DFT results

Ni2FeRhO6 (space group R3, rhombohedral) | r2SCAN+U (remark: may be too low, without LO-TO splitting) | high-frequency edge of the phonon DOS: 644 1/cm
Rh2WO6 (space group P42/mnm, tetragonal) | HSE06+SOC | intrinsic thermopower at 900 K: -425 μV/K
La2SF4 (space group R-3m, rhombohedral) | r2SCAN meta-GGA (remark: without LO-TO splitting) | maximum zone-center phonon frequency (no LO-TO splitting): 365 1/cm
Ge2Te3 (space group P-31m) | r2SCAN+rVV10 | vib. free energy (50 K): 20 meV per atom | vib. free energy (100 K): 12 meV per atom | vib. free energy (200 K): -17 meV per atom | vib. free energy (298 K): -57 meV per atom | vib. free energy (600 K): -225 meV per atom | vib. free energy (1000 K): -508 meV per atom
NdBO3 (space group P-1) | r2SCAN meta-GGA | wavenumber ν̃ of the most intense IR line: 1326 1/cm | IIR of the strongest band: 1156 km/mol | total integrated IR intensity: 4580 km/mol | highest polar LO phonon frequency: 1449 1/cm
NaScS2 (space group R-3m, rhombohedral), at a temperature of 600 K | r2SCAN meta-GGA | cubic anharmonic force as a percentage of the harmonic force at classical thermal displacements: 27 | percentage of the inverse lifetime of heat-carrying phonons due to four-phonon collisions: 23 | tunnelling contribution as a percentage of thermal conductivity: 8
B1 lithium chloride | r2SCAN meta-GGA (remark: without LO-TO splitting) | maximum zone-center phonon frequency (no LO-TO splitting): 192 1/cm; vs experimental value: LiCl (Fm-3m): highest zone-centre phonon 201 cm⁻¹ (film, far-infrared transmission)
BiPt3O8 (space group P63mc, hexagonal) | r2SCAN meta-GGA (remark: may be too low, without LO-TO splitting) | high-frequency edge of the phonon DOS: 613 1/cm